HSE06 run on KCuSe [P63/mmc] finished: calculated VBM–CBM gap = 1.35 eV
band alignment in G0W0 (on r²SCAN's bands) run on (0 1 0)-oriented Li₃AlGeO₅ surface [Pna2₁, orthorhombic] finished: ionisation energy of the most stable surface (G₀W₀) = 8.65 eV, electron affinity χ at the G_0W_0 level = 1.04 eV
r²SCAN run on Cu₃SiTe₄ [I4̄2m, tetragonal] finished: cell volume per atom = 25.6 Å³/atom
r²SCAN run on Ta3Nb2Ru [C2/m], (20-1) surface finished: surface energy γ = 2.60 J/m^2
r²SCAN run on TbCuAl₂ [Cmcm, orthorhombic] finished: E_f = -0.49 eV per atom
r²SCAN run on TaB [I41/amd] finished: E_f = -0.86 eV per atom
r²SCAN run on (011̄3)-oriented Li₃YPt₂ surface [P3̄m1, trigonal] finished: work function = 3.19 eV
r²SCAN+U run on Gd2Ni2O5 [Ima2], (101) surface (remark: perhaps lowered by a distortion) finished: surface energy γ = 1.12 J/m^2
an independent-particle absorption spectrum (r²SCAN+rVV10, shifted to HSE06's gap) run on Ca3GeO [Pnma], gap: HSE06, wavelength: 589, thickness: 500 finished: calculated absorption onset offset E_onset − Eg = 0.02 eV, 589 nm refractive index = 3.37, birefringence at 589 nm = 0.031
r²SCAN run on Na₃Au₂Sn [Fmm2, orthorhombic] finished: cell volume per atom = 23.3 Å³/atom
r²SCAN run on Mn9Co8CdAl18 [C2/m] finished: volumetric mass density = 5.59 g/cm3, ΔE vs. competing phases = 71 meV atom⁻¹, cohesion energy = 4.02 eV per atom, DOS at the Fermi level = 0.38 per eV per atom
r²SCAN run on (1 1 4)-oriented beryllium diphosphide surface [I4₁/amd, tetragonal] finished: surface energy γ = 1.15 J/m^2
r²SCAN run on Zr₂Ni₂In [P4/mbm, tetragonal] finished: net spin moment = 0.00 μ_B/atom
r²SCAN+rVV10 run on ScPt₈ [I4/mmm, tetragonal] finished: cell volume per atom = 15.3 Å³/atom
LDA run on Re2N [P63/mmc] finished: shear modulus G = 212 GPa, Young's modulus = 550 GPa
r²SCAN+rVV10 run on Ba₂InO₄ [I4/mmm, tetragonal] finished: E_f = -2.35 eV per atom
r²SCAN+rVV10 run on SbPS4 [P-1], (01-3) surface finished: surface energy γ = 0.13 J/m^2
HSE06, as a correction to r²SCAN+rVV10 run on (101̄1)-oriented K₄Hf₅O₁₂ surface [P3̄m1, trigonal] (remark: about 0.7 eV more on a face of like energy) finished: HSE06 ionization potential = 5.84 eV, HSE06 electron affinity of the most stable surface = 1.12 eV
a fit to the RPA's screening (on r²SCAN's bands) run on LiNbO3-type lithium metatantalate finished: inverse screening length = 1.40 Å⁻¹
r²SCAN run on hafnium germanate [I4₁/amd, tetragonal] finished: calculated smallest direct band-gap energy Eg,dir = 5.06 eV
r²SCAN+rVV10 run on Na₂Sc₃Te₆ [C2/m, monoclinic], without spin polarization finished: volumetric mass density = 4.75 g/cm3, cohesion energy = 4.03 eV per atom, DOS at the Fermi level = 0.217 per eV per atom
r²SCAN run on Ag₄Zn₃Al₂ [P1̄, triclinic], point defect Seᵢ (remark: with the framework broken) finished: binding energy (BE) of one additional Se atom = -1.94 eV
r²SCAN+U run on BiMnVO₅ [P1̄, triclinic] finished: calculated smallest direct band-gap energy Eg,dir = 2.20 eV, calculated Eg (with SOC) = 2.09 eV; vs observed: band gap = 1.8 eV (powder, diffuse reflectance)
r²SCAN run on Ba₈MnNb₇O₂₈ [Cm, monoclinic] finished: shear modulus G = 14 GPa, Young's modulus = 39 GPa